With r²SCAN, we obtain for layered perovskite Ti<sub>3</sub>La<sub>2</sub>Na<sub>2</sub>O<sub>10</sub> (at 2 GPa) (remark: doubtful) a hole effective mass (harmonic mean over directions) of 1.555 m₀. With GGA-PBE, we obtain for MgSiO<sub>3</sub> ilmenite (-2% biaxial strain in the (0001) plane) a mean atomic volume of 8.8 Å³/atom. In the lab, unstrained MgSiO3 (R-3) shows a volume of 8.75 Å³/atom (diffraction). Calculations on ruthenium cobalt nickel silicide (RuCo<sub>2</sub>NiSi<sub>8</sub>) (P4/mmm, No. 123) (at 2 GPa) with GFN1-xTB (tight binding) (remark: doubtful: it relaxed to a cell whose proportions differ from the given one's by over 8%) yield a mean atomic volume of 14.5 Å³/atom. With GGA-PBEsol, we obtain for Al<sub>3</sub>N<sub>2</sub>P (P3m1, No. 156) a mean density of states in a window of roughly ±0.2 eV centred on E<sub>F</sub> of 0.136 states/eV per atom, a G<sub>Hill</sub> of 61.48 GPa, a modulus of elasticity (Hill average) of 159.5 GPa, a second-order elastic constant C<sub>11</sub> of 212.6 GPa, a second-order elastic constant C<sub>12</sub> of 61.89 GPa and a second-order elastic constant C<sub>13</sub> of 84.44 GPa. Calculations on calcium hafnium oxide (CaHf<sub>2</sub>O<sub>5</sub>) (Cmcm, No. 63) (on the lattice of CaTi2O5) with r²SCAN yield a mean distance to the closest neighbouring atom of 2.064 angstrom and a first-shell ⟨d⟩ at the Hf site of 1.983 angstrom. Calculations on strontium aluminum silicide (SrAl<sub>2</sub>Si<sub>2</sub>) (P-3m1, No. 164) with PW91 yield a formation energy per atom of -0.36 eV atom⁻¹. Calculations on zinc-blende InP with r²SCAN yield a mean atomic volume of 25.7 Å³/atom. Measurements on it find a volume of 25.03 Å³/atom (diffraction). With LDA, we obtain for intermetallic Li<sub>2</sub>CdSnGa<sub>2</sub> (R3m, No. 160) a computed energy band gap of 0.00 eV. With GGA-PBE, we obtain for Ba4CaO5 (I4/mmm) a unit-cell edge length a of 3.892 angstrom, a c lattice constant of 27.51 angstrom, a density ρ of 5.336 g cm⁻³, a mean distance to the closest neighbouring atom of 2.571 angstrom, a shortest center-to-vertex distance in the Ba coordination polyhedron of 2.556 angstrom and a longest Ba–neighbour distance in the first coordination sphere of 3.086 angstrom. Calculations on Sc2GaAlN4 (I4/mmm) with r²SCAN (remark: doubtful: it includes the strain energy of another functional's geometry) yield an energy relative to the P4/mmm ordering of -43.56 meV atom⁻¹. Calculations on a sheet of NbMo2ReS8 (strained +1% along both in-plane axes) with GFN1-xTB (tight binding) yield a hole effective mass (harmonic mean over directions) of 1.792 m₀, a strain energy per atom of 1.823 meV atom⁻¹ and a mean in-plane 2D stress (positive = tensile) of 0.953 N/m. With GGA-PBEsol, we obtain for a free-standing 2D crystal of ScBi<sub>2</sub>SbTe<sub>6</sub> (remark: doubtful) an E<sub>vac</sub> − E<sub>CBM</sub> of 4.15 eV.